Volume: calculated and measured

51R-SiC (R3m)
- calculated, Vashishta (force field): 10.31 Å³/atom
- calculated, SevenNet-0 (machine-learned potential): 10.5 Å³/atom
- calculated, non-SCC DFTB (tight binding): 10.54 Å³/atom
- calculated, DFT-r2SCAN: 10.32 Å³/atom
- calculated, DFT-PBEsol: 10.35 Å³/atom
- calculated, PET-OMAD-S (machine-learned potential): 10.35 Å³/atom
- calculated, EDIP (force field): 10.38 Å³/atom
- calculated, DFT-PBE: 10.5 Å³/atom
- measured: 10.34 Å³/atom (51-layer polytype, diffraction)

Ag(C6H6)(ClO4) (Cmcm)
- calculated, r2SCAN+rVV10: 9.81 Å³/atom
- measured: 10.44 Å³/atom (158 K, diffraction)
- measured: 10.25 Å³/atom (78 K, diffraction)
- measured: 10.16 Å³/atom (18 K, diffraction)

Rb2GeF6 (P63mc)
- calculated, DFT-PBE: 17.81 Å³/atom
- calculated, DFT-r2SCAN: 16.27 Å³/atom
- calculated, r2SCAN+rVV10: 15.67 Å³/atom
- measured: 16.35 Å³/atom (diffraction)

apatite-type Ba5(AsO4)3Cl
- calculated, DFT-r2SCAN: 17.92 Å³/atom
- measured: 17.79 Å³/atom (298 K, diffraction)

TiSe2 (P-3m1)
- calculated, DFT-PBE: 24.35 Å³/atom
- measured: 21.80 Å³/atom (diffraction)
- measured: 21.60 Å³/atom (diffraction)

Rb3InSi5O12(OH)2 (Cc)
- calculated, DFT-r2SCAN: 14.3 Å³/atom
- measured: 14.25 Å³/atom (298 K, diffraction)

CaCr2O4 (Pmmn)
- calculated, r2SCAN+rVV10: 11.49 Å³/atom
- calculated, r2SCAN+U: 11.7 Å³/atom
- measured: 11.79 Å³/atom (diffraction)

C7H7Cl2CuN7 (P-1)
- calculated, r2SCAN+D3(BJ): 11.76 Å³/atom
- calculated, r2SCAN+rVV10: 11.74 Å³/atom
- calculated, rVV10: 11.81 Å³/atom
- measured: 12.40 Å³/atom (173 K, diffraction)